{"formula": "monoclinic GaFeF₅", "sg": "C2/m, no. 12", "xc": "r2SCAN+U", "remark": "without LO-TO splitting", "ω_max(Γ) [cm⁻¹]": 658}
{"formula": "orthorhombic Y₂BaS₄", "sg": "Pnma, no. 62", "xc": "HSEsol", "remark": "without LO-TO splitting", "ω_max(Γ) [cm⁻¹]": 339}
{"formula": "tetragonal WTiO₅", "sg": "P4/n, no. 85", "xc": "r2SCAN+U", "remark": "without LO-TO splitting", "ω_max(Γ) [cm⁻¹]": 1029}
{"formula": "V2O5", "sg": "Fdd2", "xc": "r2SCAN meta-GGA", "remark": "without LO-TO splitting", "ω_max(Γ) [cm⁻¹]": 1070, "experiment": "V2O5 (layered V2O5 (PDF 41-1426), Pmmn): highest zone-centre phonon = 996 cm⁻¹ (powder, operando Raman spectroscopy)"}
{"formula": "monoclinic TaZrLaSrO₄N₂", "sg": "P2₁, no. 4", "xc": "HSE06 hybrid DFT", "remark": "without LO-TO splitting", "ω_max(Γ) [cm⁻¹]": 904}
{"formula": "triclinic Hf₄Rb₃CsGe₃O₁₆", "sg": "P1, no. 1", "xc": "r2SCANh", "remark": "without LO-TO splitting", "ω_max(Γ) [cm⁻¹]": 861}
{"formula": "rhombohedral BaTiO3", "sg": "R3m", "xc": "r2SCAN meta-GGA", "remark": "without LO-TO splitting", "ω_max(Γ) [cm⁻¹]": 541, "experiment": "highest zone-centre phonon = 522 cm⁻¹ (single crystal, Raman scattering)"}
{"formula": "cubic TaLuBa₂O₆", "sg": "Fm-3m, no. 225", "xc": "PBE0", "remark": "without LO-TO splitting", "ω_max(Γ) [cm⁻¹]": 838}
{"formula": "trigonal TeO₂", "sg": "P3₁21, no. 152", "xc": "HSE06 hybrid DFT", "remark": "without LO-TO splitting", "ω_max(Γ) [cm⁻¹]": 803, "experiment": "TeO2 (P41212): highest zone-centre phonon = 786 cm⁻¹ (at 85 K, by Raman scattering, on a single crystal)"}
{"formula": "cubic Zn₈Se₇S", "sg": "F-43m, no. 216", "xc": "r2SCANh", "remark": "without LO-TO splitting", "ω_max(Γ) [cm⁻¹]": 281}
{"formula": "trigonal MoTiCdO₆", "sg": "P3, no. 143", "xc": "r2SCANh", "remark": "without LO-TO splitting", "ω_max(Γ) [cm⁻¹]": 834}
{"formula": "orthorhombic Al₁₄ScN₁₅", "sg": "Cmc2₁, no. 36", "xc": "r2SCAN meta-GGA", "remark": "without LO-TO splitting", "ω_max(Γ) [cm⁻¹]": 907}
{"formula": "cubic Ba₂SiO₄", "sg": "I-43d, no. 220", "xc": "r2SCAN0", "remark": "without LO-TO splitting", "ω_max(Γ) [cm⁻¹]": 955, "experiment": "Ba2SiO4 (Pnma): highest zone-centre phonon = 910 cm⁻¹ (powder, Raman)"}
{"formula": "rhombohedral IrAgS₂", "sg": "R3m, no. 160", "xc": "HSE06 hybrid DFT", "remark": "without LO-TO splitting", "ω_max(Γ) [cm⁻¹]": 401}
{"formula": "orthorhombic TaAlMg₂N₄", "sg": "Pmn2₁, no. 31", "xc": "r2SCAN meta-GGA", "remark": "without LO-TO splitting", "ω_max(Γ) [cm⁻¹]": 848}
{"formula": "trigonal Au₂MgLu₂Se₅", "sg": "P3m1, no. 156", "xc": "HSEsol", "remark": "without LO-TO splitting", "ω_max(Γ) [cm⁻¹]": 306}
{"formula": "monoclinic Nb₂Mg₃O₈", "sg": "P2/c, no. 13", "xc": "PBE0", "remark": "without LO-TO splitting", "ω_max(Γ) [cm⁻¹]": 811}
{"formula": "orthorhombic WCaO₄", "sg": "Cmcm, no. 63", "xc": "r2SCAN0", "remark": "without LO-TO splitting", "ω_max(Γ) [cm⁻¹]": 1003, "experiment": "WCaO4 (I41/a): highest zone-centre phonon = 910 cm⁻¹ (spontaneous Raman)"}
{"formula": "triclinic Ti₃Cu₃Li₅GeO₁₂", "sg": "P-1, no. 2", "xc": "r2SCANh", "remark": "without LO-TO splitting", "ω_max(Γ) [cm⁻¹]": 778}
{"formula": "monoclinic SnTi₂Cu₂O₈", "sg": "C2/m, no. 12", "xc": "r2SCAN+U", "remark": "without LO-TO splitting", "ω_max(Γ) [cm⁻¹]": 694}
{"formula": "monoclinic WHfRbCsB₂O₉", "sg": "C2, no. 5", "xc": "r2SCAN meta-GGA", "remark": "without LO-TO splitting", "ω_max(Γ) [cm⁻¹]": 1363}
{"formula": "orthorhombic TaLiCs₂O₄", "sg": "Fddd, no. 70", "xc": "r2SCANh", "remark": "without LO-TO splitting", "ω_max(Γ) [cm⁻¹]": 851}
{"formula": "BaWNF5", "sg": "P21", "xc": "HSE06 hybrid DFT", "remark": "without LO-TO splitting", "ω_max(Γ) [cm⁻¹]": 1056}
{"formula": "monoclinic WO₃", "sg": "P2₁/c, no. 14", "xc": "r2SCAN meta-GGA", "remark": "without LO-TO splitting", "ω_max(Γ) [cm⁻¹]": 1076}
{"formula": "monoclinic MoCrO₆", "sg": "P2₁/c, no. 14", "xc": "r2SCAN meta-GGA", "remark": "without LO-TO splitting", "ω_max(Γ) [cm⁻¹]": 1099}
{"formula": "triclinic WNiO₄", "sg": "P-1, no. 2", "xc": "r2SCAN+U", "remark": "without LO-TO splitting", "ω_max(Γ) [cm⁻¹]": 969, "experiment": "WNiO4 (monoclinic wolframite, P2/c): highest zone-centre phonon = 892 cm⁻¹ (single crystal, 300 K, polarized Raman scattering)"}
{"formula": "tetragonal MgPb₄S₅", "sg": "I4/m, no. 87", "xc": "r2SCAN meta-GGA", "remark": "without LO-TO splitting", "ω_max(Γ) [cm⁻¹]": 243}
{"formula": "monoclinic Zr₄MgN₆", "sg": "C2/m, no. 12", "xc": "HSE06 hybrid DFT", "remark": "without LO-TO splitting", "ω_max(Γ) [cm⁻¹]": 716}
{"formula": "CsTaWO6", "sg": "Ima2", "xc": "r2SCAN meta-GGA", "remark": "without LO-TO splitting", "ω_max(Γ) [cm⁻¹]": 971}
{"formula": "monoclinic K₂Hf₃O₈", "sg": "P2₁/m, no. 11", "xc": "r2SCAN0", "remark": "without LO-TO splitting", "ω_max(Γ) [cm⁻¹]": 962}
{"formula": "orthorhombic VNbO₅", "sg": "Pnma, no. 62", "xc": "r2SCAN+U", "remark": "without LO-TO splitting", "ω_max(Γ) [cm⁻¹]": 1005}
{"formula": "orthorhombic AlZnLiP₂", "sg": "I2₁2₁2₁, no. 24", "xc": "r2SCANh", "remark": "without LO-TO splitting", "ω_max(Γ) [cm⁻¹]": 482}